{"formula": "wolframite-type manganese molybdate", "xc": "HSEsol", "high-frequency dielectric constant": 5.59}
{"formula": "zinc blende copper(I) bromide", "xc": "PBE+D3", "high-frequency dielectric constant": 6.21, "expt.": "electronic permittivity 4.4"}
{"formula": "wurtzite CdSe", "sg": "P63mc", "xc": "revPBE+D3", "high-frequency dielectric constant": 7.15, "expt.": "electronic permittivity 6"}
{"formula": "TaYbBa2O6", "sg": "Fm-3m", "xc": "B3LYP", "high-frequency dielectric constant": 4.08}
{"formula": "zircon-type ZrSiO4", "xc": "HSE06+D3", "high-frequency dielectric constant": 3.68, "expt.": "electronic permittivity 3.84 (zircon, above 10^12 Hz)"}
{"formula": "beta-cadmium diphosphide", "case": "geometry from r2SCAN plus rVV10 nonlocal correlation", "xc": "DFT-r2SCAN", "high-frequency dielectric constant": 8.92, "expt.": "CdP2 (tetragonal): electronic permittivity 8.1 (single crystal, in the basal plane, 300 K, infrared reflectivity oscillator fit)"}
{"formula": "hambergite (Be2BO4H)", "xc": "BLYP", "high-frequency dielectric constant": 2.55}
{"formula": "CoNb2O6 (cobalt niobate)", "sg": "Pbcn", "xc": "DFT-HSE06", "high-frequency dielectric constant": 4.86}
{"formula": "BaNd2CuO5", "sg": "P4/mbm", "xc": "DFT-HSE06", "high-frequency dielectric constant": 4.44}
{"formula": "orthorhombic copper germanate", "sg": "Pmma", "xc": "DFT-HSE06", "high-frequency dielectric constant": 3.17, "expt.": "electronic permittivity 3.5 (along x)"}
{"formula": "trigonal selenium", "sg": "P3221", "xc": "BLYP", "remark": "it relaxed far from the starting structure", "high-frequency dielectric constant": 2.16, "expt.": "electronic permittivity 13.3 (along c, 298 K, crystalline)"}
{"formula": "rock salt barium selenide", "sg": "Fm-3m", "xc": "RPBE", "high-frequency dielectric constant": 5.01, "expt.": "electronic permittivity 4.97 (rock-salt)"}
{"formula": "B1 calcium sulfide", "case": "using the r²SCAN-relaxed structure", "xc": "r²SCAN with independent particles and G0W0's gap", "high-frequency dielectric constant": 4.09}
{"formula": "Ti4CdCu3O12", "sg": "Im-3", "xc": "RPBE", "high-frequency dielectric constant": 10.4}
{"formula": "Ruddlesden-Popper strontium orthotitanate", "xc": "RPBE", "high-frequency dielectric constant": 4.93, "expt.": "electronic permittivity 4.5 (powder, infrared reflectivity fit)"}
{"formula": "spinel zinc gallate", "xc": "revPBE+D3", "high-frequency dielectric constant": 4.20, "expt.": "electronic permittivity 3.78 (single crystal, infrared ellipsometry)"}
{"formula": "lithiophilite (lithium manganese phosphate)", "xc": "PBE0", "high-frequency dielectric constant": 2.78}
{"formula": "ZnGd2BaO5", "sg": "Pnma", "xc": "RPBE", "high-frequency dielectric constant": 4.75}
{"formula": "cubic perovskite lithium barium fluoride", "xc": "revPBE+D3", "high-frequency dielectric constant": 2.58}
{"formula": "natisite-type TiLi2GeO5", "xc": "r²SCANh", "high-frequency dielectric constant": 3.35}
{"formula": "villiaumite (sodium fluoride)", "xc": "RPBE", "high-frequency dielectric constant": 1.82, "expt.": "electronic permittivity 1.7 (table mostly at 300 K)"}
{"formula": "spinel CdCr2S4", "sg": "Fd-3m", "xc": "PBEsol+U", "remark": "on the crystal relaxed again in that, with a U of 2.8 eV on Cr", "high-frequency dielectric constant": 9.35, "expt.": "electronic permittivity 7.84 (295 K, infrared reflectance)"}
{"formula": "double perovskite TaAlCa2O6", "case": "structure relaxed with r2SCAN+D4", "xc": "DFT-r2SCAN", "high-frequency dielectric constant": 4.00}
{"formula": "rock salt calcium selenide", "xc": "PBE+D3", "high-frequency dielectric constant": 5.73, "expt.": "electronic permittivity 5.04 (rock-salt)"}
{"formula": "diamond (carbon)", "case": "structure relaxed with r2SCAN+D4", "xc": "DFT-r2SCAN", "high-frequency dielectric constant": 5.77, "expt.": "electronic permittivity 5.7 (diamond, square of refractive index)"}
{"formula": "1:2 ordered perovskite barium magnesium tantalate", "xc": "r²SCAN0", "high-frequency dielectric constant": 3.90}
{"formula": "InP (indium phosphide)", "xc": "B3LYP", "high-frequency dielectric constant": 9.83, "expt.": "electronic permittivity 9.61 (300 K)"}
{"formula": "ilmenite nickel titanate", "sg": "R-3", "xc": "PBEsol+U", "remark": "on the crystal relaxed again in that, with a U of 6.2 eV on Ni", "high-frequency dielectric constant": 5.96}
{"formula": "LiF (lithium fluoride)", "xc": "r²SCAN0", "high-frequency dielectric constant": 1.94, "expt.": "electronic permittivity 1.96"}
{"formula": "rock-salt CoO", "sg": "Fm-3m", "case": "on the r2SCAN+U structure", "xc": "r²SCAN+U with independent particles and HSE06's gap", "high-frequency dielectric constant": 4.63, "expt.": "electronic permittivity 5.3 (experimental column of Table I)"}
{"formula": "Ba3NiTa2O9", "sg": "P-3m1", "case": "on the r2SCAN+D4 structure", "xc": "DFT-HSE06", "remark": "on the structure from r²SCAN+D4", "high-frequency dielectric constant": 4.35}
{"formula": "dolomite (calcium magnesium carbonate)", "xc": "B3LYP", "high-frequency dielectric constant": 2.56}